First-principles data

| Crystal | Symmetry | Case | Theory | Remark | Result | observed |
|---|---|---|---|---|---|---|
| HfLi2TeO6 | R3 | - | DD-r2SCANH with spin-orbit coupling | - | DD-r2SCANH minimum direct gap minus fundamental gap 0.38 eV | - |
| defect chalcopyrite mercury gallium selenide | I-4 | - | hybrid DFT (HSE06) | - | theoretical smallest valence-to-conduction band separation at the same k-point 1.90 eV | smallest direct gap 1.95 eV (thiogallate, 300 K, optical) |
| U2FeN2 | I4/mmm | - | DFT (r2SCAN) | the crystal is unstable | energy release (−ΔE) for reaction with water ice 3.48 eV per molecule | - |
| NiFe7 | Im-3m | transition: Curie | PBE linear response | - | Weiss constant θ from linear-response J_ij 1230 K; magnon bandwidth from linear-response theory 569 meV | - |
| Fe2B | Fddd | - | DFT (PBE) | - | ρ 7.55 g/cm³; formation energy with respect to competing phases 7 meV atom⁻¹; cohesive energy 5.66 eV/atom; DOS at the Fermi level 0.78 per eV per atom | Fe2B (I4/mcm): density 7.43 g/cm³ |
| TiCu4Se4 | P-42m | - | DFT (PBE) | - | theoretical band gap 0.55 eV | TiCu4Se4 (cubic, sulvanite-related 2x2x2 superstructure, F-43c): band gap 1.15 eV (film, spectroscopic ellipsometry) |
| PtZrSi | Pnma | - | DFT (r2SCAN) | - | modulus of rigidity 108.5 GPa | - |
| Hf4Y2O11 | P-1 | - | DFT (PBE) | - | ΔE_f -3.48 eV/atom | - |